Simulation summary

Crystal; Space group; Case; experiment; Functional; Remark; Result
monoclinic Ti₂V₄MoWC₄; Cm, #8; -; -; HSE06; -; theoretical Eg 0.00 eV
tetragonal Mn₄Fe₂Pd₂CoNi₃; I4mm, #107; -; -; LDA; -; "electronic density of states near the Fermi level (within about 0.4 eV) 1.033 states/eV per atom; spin polarization ratio near the Fermi energy -20.56 %; maximum atom-resolved spin moment 3.431 μB"
orthorhombic BAsH₅Br; Cmc2₁, #36; -; -; rev-vdW-DF2; -; theoretical smallest direct gap 4.635 eV
tetragonal La₂Pd₄GaAl₃; P4̄m2, #115; uniaxially strained by -3.6% along [001]; -; LDA+SOC; doubtful; "electronic density of states near the Fermi level (within about 0.2 eV) 0.587 states/eV per atom; E_strain 3.864 meV atom⁻¹"
monoclinic Ta₂W₃Ni; C2, #5; P = 8 GPa; -; PBEsol; -; electronic density of states near the Fermi level (within about 0.2 eV) 0.886 states/eV per atom
SrOsF6; R-3m; -; -; SevenNet-0 (machine-learned potential); -; formation energy from the elements -2.48 eV atom⁻¹
Ga2Al2PAs3; P3m1; +1% uniaxial strain along [0001]; -; LC-ωPBE; -; cell volume per atom 21.5 Å³ per atom
monoclinic Ti₂CoSb; P2₁/m, #11; -; -; HSE06; without LO-TO splitting; highest optical phonon frequency at Γ 290 cm-1
rhombohedral Ir₂Co₅; R3̄m, #166; biaxially strained by +2.25% in the (0001) plane; -; r2SCAN; -; "electronic density of states near the Fermi level (within about 0.2 eV) 0.959 states/eV per atom; spin polarization ratio near the Fermi energy -68.10 %; maximum atom-resolved spin moment 2.000 μB"
tetragonal TiIr₂Ga; I4/mmm, #139; -; -; PET-OMat-S (machine-learned potential); without LO-TO splitting; highest optical phonon frequency at Γ 249 cm-1
tetragonal Nb₆MoPd; I4/mmm, #139; biaxially strained by -0.5% in the (110) plane; -; SOGGA; -; theoretical Eg 0.00 eV
cubic KAc₂OsSe₆; Fm3̄m, #225; -; -; SevenNet-0 (machine-learned potential); -; cell volume per atom 28.5 Å³ per atom
Mn2Hg2SeTe3; P3m1; -; -; PBEsol; -; formation energy from the elements -0.01 eV atom⁻¹
cubic Ni₃In; Pm3̄m, #221; shear strain of +1.8% between the [110] and [001] directions; unstrained Ni3In (P63/mmc): band gap 0 eV (a metal, no gap); PBEsol+SOC; -; theoretical Eg 0.00 eV
tetragonal K₂CdH₄; I4/mmm, #139; -; -; LAK; doubtful; directionally averaged hole effective mass (harmonic mean) 0.431 mₑ
tetragonal Mo₄NbN₄; I4/m, #87; -; -; MACE-MPA-0 (machine-learned potential); -; incompressibility 308 GPa
HfPd2In; P4/mmm; -; -; HSE12s; -; "electronic density of states near the Fermi level (within about 0.2 eV) 0.381 states/eV per atom; Fermi-surface average of vF 4.990 10⁵ m/s"
orthorhombic Cd₄MgHgBe₂Te₈; Imm2, #44; shear strain of +3.6% between the [001] and [010] directions; -; PBE0; -; theoretical smallest direct gap 2.321 eV
orthorhombic VW₂Si₆; Immm, #71; uniaxially strained by +1.6% along [100]; -; PBEsol; -; "electronic density of states near the Fermi level (within about 0.2 eV) 0.297 states/eV per atom; E_strain 2.680 meV atom⁻¹; σ_uniaxial (tensile > 0) 4.233 GPa"
Si2HCl5; P21/c; -; -; HSE06+D3; doubtful: the result may have an error that comes from the set-up or the analysis; average distance from the Si site to its first coordination shell 1.752 Å
trigonal YGeTaO₆; P3̄1m, #162; -; -; PBEsol; -; theoretical Eg 2.84 eV
triclinic GeH₃F₂NOS; P1̄, #2; P = 0.5 GPa; -; rVV10; doubtful; directionally averaged hole effective mass (harmonic mean) 4.484 mₑ
cubic MgTaCu₄; F4̄3m, #216; +1.5% biaxial strain parallel to (001), zero out-of-plane strain; -; EAM (force field); -; "E_strain 4.287 meV atom⁻¹; average in-plane stress (σxx + σyy)/2 (tensile > 0) 3.072 GPa"
rhombohedral BaCa₃Pt₆Cu₂; R3m, #160; -; -; vdW-DF-cx; doubtful: it includes the strain energy of another functional's geometry; formation energy from the elements -0.76 eV atom⁻¹
monoclinic Ba₄RhP; C2/m, #12; -; -; PBEsol; -; formation energy from the elements -0.46 eV atom⁻¹
hexagonal Zr₃Ti₃CoSeS; P6̄, #174; -; -; MACE-MPA-0 (machine-learned potential); -; "modulus of rigidity (Hill average) 58.51 GPa; isotropic Young's modulus in the Voigt–Reuss–Hill (VRH) scheme 154.7 GPa; elastic stiffness coefficient c11 194.2 GPa; elastic stiffness coefficient c12 98.59 GPa; elastic stiffness coefficient c13 123.0 GPa; elastic stiffness coefficient c33 244.6 GPa"
hexagonal FeGa₂Al₆; P6̄2m, #189; 120-degree spiral spin configuration; -; LDA; -; magnetic moment per atom 0.00 Bohr magnetons per atom
tetragonal Be₄ZnTe₅; I4̄m2, #119; -; -; r2SCAN; -; theoretical smallest direct gap 2.285 eV
tetragonal Zr₅Cu₃; P4/mmm, #123; biaxially strained by +0.5% in the (001) plane; -; PBEsol; -; cell volume per atom 18.3 Å³ per atom
ramsdellite TiO₂; -; biaxially strained by +1% in the (100) plane; unstrained TiO2 (anatase, I41/amd): smallest direct gap 3.98 eV (experiment quoted from earlier work); GFN1-xTB (tight binding); -; theoretical smallest direct gap 2.043 eV
Sn2HgZnS4; Cm; -; -; HSE06; -; average Sn-site bond length (4 nearest neighbors) 2.843 Å
tetragonal Pt₈Sn; I4/mmm, #139; -; -; PET-OMat-S (machine-learned potential); -; "modulus of rigidity (Hill average) 37.67 GPa; isotropic Young's modulus in the Voigt–Reuss–Hill (VRH) scheme 106.9 GPa; elastic stiffness coefficient c11 298.6 GPa; elastic stiffness coefficient c12 163.1 GPa; elastic stiffness coefficient c13 206.4 GPa; elastic stiffness coefficient c33 244.4 GPa"